{"formula": "Cd8 Hg3 Ru1 Se4 Te8", "sg": "Cm", "xc": "r2SCAN+rVV10", "volume [Å³ per atom]": 32.2}
{"formula": "Hf3Si2S", "sg": "Pmmn", "xc": "r2SCAN", "volume [Å³ per atom]": 17.0}
{"formula": "Cu1 Mg2 O3", "sg": "P21/c", "xc": "r2SCAN+U+rVV10", "volume [Å³ per atom]": 9.3}
{"formula": "Ti4Sb3O2", "sg": "P4/mmm", "xc": "r2SCAN", "volume [Å³ per atom]": 19.8}
{"formula": "Ag4 K3 Li2 S12 Sb3", "sg": "I-4", "xc": "r2SCAN+rVV10", "volume [Å³ per atom]": 24.2}
{"formula": "Ca15 O32 Rh1", "sg": "I4/mmm", "xc": "r2SCAN", "volume [Å³ per atom]": 12.0}
{"formula": "Cu1 La1 Pd2 S4", "sg": "P42/mmc", "xc": "r2SCAN", "volume [Å³ per atom]": 19.3}
{"formula": "Hg1 S8 Ta4", "sg": "P63/mmc", "xc": "r2SCAN", "volume [Å³ per atom]": 20.5}
{"formula": "Ir1 Na1 Si1", "sg": "P4/nmm", "xc": "r2SCAN", "volume [Å³ per atom]": 19.0}
{"formula": "Ir5Ge2B", "sg": "I4/mcm", "xc": "r2SCAN", "volume [Å³ per atom]": 13.7}
{"formula": "Hf7 N1", "sg": "P63/mmc", "xc": "PBEsol", "volume [Å³ per atom]": 19.2}
{"formula": "Bi1 In1 O3", "sg": "Pnma", "xc": "r2SCAN+rVV10", "volume [Å³ per atom]": 13.6, "observed": "volume = 13.99 Å³/atom (diffraction)"}